## PtSSe, sheet, -2% biaxial strain in its plane
MS2 results
remark: doubtful
ionization energy: 6.45 eV

## trigonal Mg3SSeTe (space group P3m1)
revPBE results
theoretical smallest direct gap: 1.594 eV

## Mo$_{2}$W$_{2}$Se$_{3}$Te$_{5}$ (space group P3m1), +2% strain along the [0001] axis, no transverse cell relaxation
optB88-vdW results
hole mass (harmonic mean over directions): 0.744 m_e

## ordered Hf$_{0.5}$Ti$_{0.5}$Si$_{2}$ (space group F222)
PET-OMat-S (machine-learned potential) results
formation energy: -0.49 eV/atom

## thulium dysprosium manganese silicide TmDy$_{2}$Mn$_{2}$Si$_{3}$ (space group Cmcm)
DFT (PBE) results
formation energy: -0.63 eV/atom

## titanium carbide (TiC) (space group P6$_{3}$/mmc)
revPBE results
remark: doubtful: it includes the strain energy of another functional's geometry
formation energy: -0.65 eV/atom
expt.: TiC (Fm-3m): formation enthalpy = -184.5 kJ/mol, or -0.9561 eV/atom (298 K)

## FeAu7 (space group I4/mmm), -1% uniaxial strain along [110]
DFT (PBEsol) results
mean transverse strain: 0.459 %

## iridium platinum nickel silicide IrPt$_{2}$Ni$_{2}$Si$_{4}$ (space group P3m1)
DFT (PBE) results
volume: 15.2 Å³/atom

## Zn$_{2}$NBr, ultrathin sheet, ε$_{biax}$ = +1% in plane
DFT (PBE) results
remark: doubtful
electron affinity: 3.73 eV

## manganese dioxide (MnO$_{2}$) (space group P4$_{2}$nm), (001)-plane biaxial strain: -3%, cell clamped out of plane
DFT (PBE) results
hole mass (harmonic mean over directions): 1.967 m_e
largest spin moment on one atom: 2.457 μB
mean in-plane stress, positive in tension: -17.27 GPa
expt.: unstrained MnO2 (rutile, P42/mnm): ordered moment = 2.34 μB (for Mn, neutron scattering)

## Nb$_{3}$WSe$_{7}$Te (space group P3m1), (0001) in-plane biaxial strain of -1.5%
PBE+D3(BJ) results
energy relative to the unstrained cell: 5.874 meV/atom
mean in-plane stress, positive in tension: -2.740 GPa

## Al$_{3}$PAsSb (space group P3m1), (0001) in-plane biaxial strain of -4.5%
DFT-LDA results
energy relative to the unstrained cell: 46.89 meV/atom
mean in-plane stress, positive in tension: -7.398 GPa